Formula & Symmetry & System & Functional & Remark & Result & experiment \\
\hline
Ba$_{3}$HfTi$_{2}$O$_{9}$ & Pmm2 & +1.6% uniaxial strain along [010] & DFT-PBEsol & doubtful & hole conductivity effective mass (directional harmonic mean) 1.211 m0 & - \\
PbGe$_{2}$SnTe$_{5}$ & P3m1 & - & r2SCAN+rVV10 & - & average volume per atom 30.3 Å³/atom & - \\
Pb$_{4}$SnSe$_{5}$ & I4/mmm & +1.6% uniaxial strain along [001], other dimensions held & DFT-PBE & - & avg. NN distance r$_{NN}$ 3.090 Å; shortest Se–neighbor distance in the first coordination shell 3.080 Å; first-shell Se bond distance (max.) 3.201 Å & - \\
Ti4Se4TeS3 & - & sheet & DFT-HSE06 & - & computed E$_{g}$^dir 0.170 eV & - \\
CoPd & P-6m2 & -1.2% uniaxial strain along [11-20] & MEAM (force field) & - & strain energy 1.197 meV per atom; σ (uniaxial, tension positive) -2.491 GPa & - \\
ZrTiH$_{4}$ & C2/m & -1% biaxial strain in the (001) plane & DFT-PBEsol & - & electronic DOS g(E$_{F}$) 0.268 states/eV per atom; strain energy 0.788 meV per atom; average in-plane normal stress (+ tensile, − compressive) -1.528 GPa & - \\
InGaSb2 & P3m1 & +1% biaxial strain in the (0001) plane & SevenNet-0 (machine-learned potential) & - & average volume per atom 33.7 Å³/atom & - \\
AuAg$_{3}$In$_{3}$Ga & Amm2 & -1% biaxial strain in the (010) plane & AM05 & - & density of electronic states g(E) within roughly 0.2 eV on either side of the Fermi level 0.307 states/eV per atom; strain energy 1.720 meV per atom; average in-plane normal stress (+ tensile, − compressive) -1.025 GPa & - \\
cubic SrCl$_{2}$ & - & - & DFT-PBE & - & average volume per atom 29.1 Å³/atom & volume 28.30 Å³/atom (diffraction) \\
Pt$_{3}$Ni$_{5}$Si$_{4}$ & P3m1 & +2.25% biaxial strain in the (10-10) plane & rSCAN & - & computed band gap 0.00 eV & - \\
RbCaInP2 & P-4m2 & -1.2% biaxial strain in the (001) plane & PBEsol+D3(BJ) & - & average volume per atom 31.1 Å³/atom & - \\
Si5GeP8 & Pm & - & DFT-PBEsol & - & ΔH$_{f}$ 0.08 eV/atom & - \\
GeSi$_{2}$O$_{6}$ & C222 & - & PET-OMAD-S (machine-learned potential) & - & average volume per atom 14.7 Å³/atom & - \\
MgCd2ZnS4 & I-4 & - & DFT-PBE & - & computed E$_{g}$^dir 1.760 eV & - \\
SrCaS2 & R-3m & - & DFT-PBE & - & conduction-band effective mass 0.43 m0 & - \\
AlBP$_{2}$ & P$\bar{6}$m2 & - & PBE+D3 & - & computed E$_{g}$^dir 0.966 eV & - \\